DFT results

At the MACE-MPA-0 (machine-learned potential) level, hexagonal TaN in P6_3mc (remark: doubtful: it relaxed to a cell whose proportions differ from the given one's by over 8%) shows a V/N of 13 Å³ per atom. Experiment gives TaN (P6/mmm) a volume of 11.28 Å³/atom (diffraction). At the PBE+D3(BJ) level, an isolated sheet of Sb2S3 shows a lowest zone-centre optic mode frequency (negative when imaginary) of 57.93 1/cm. According to RPBE+D3, rhombohedral AlBNAs in R3m (-2.25% biaxial strain in the (10-10) plane, other dimensions held) (remark: doubtful: the gap is so narrow that the bands may be crossed or inverted) has a calculated band-gap energy of 0.1 eV. At the SevenNet-0 (machine-learned potential) level, orthorhombic La2WO6 in P2_12_12_1 (+2% uniaxial strain along [010], other dimensions held) shows a strain energy of 2.944 meV atom⁻¹ and a uniaxial stress σ (positive in tension) of 3.061 GPa.